Calculated properties

Task: estimate the r²SCAN+rVV10 result for a (101) slab of carbon in Immm.
Answer: specific surface energy 0.09 J/m2
In the lab, C (graphite, P63/mmc) shows a mean surface energy of 0.11 J/m² (powder).

Q: What does r²SCAN+rVV10 give for the (11-20) surface of AgSO3 in P321?
A: The specific surface energy is 0.34 J/m2.

Task: estimate the r2SCAN meta-GGA result for chromium tantalate in P-421m.
Answer: elastic shear modulus 113 GPa and Young's modulus E 292 GPa
When CrTaO4 (alloy, P42/mnm) is measured, the shear modulus is 107 GPa and the Young's modulus is 268 GPa.

Q: What does r²SCAN+rVV10 give for KPt4Ga3 in P4/mmm?
A: The formation energy per atom is -0.54 eV/atom.

Q: What does r2SCAN meta-GGA give for Zr3Ta8C7 in C2/m?
A: The elastic shear modulus is 109 GPa and the Young's modulus E is 284 GPa.

Task: estimate the r²SCAN+rVV10 result for MgIn2SiP4 in I-42m.
Answer: elastic shear modulus 36 GPa and Young's modulus E 93 GPa

Task: estimate the r2SCAN meta-GGA result for Mn2FeCo5Sn2 in I4/mmm.
Answer: net magnetization 1.91 μB per atom

Q: What does r2SCAN meta-GGA give for Y3Cu6Sn5 in Immm?
A: The formation energy per atom is -0.43 eV/atom.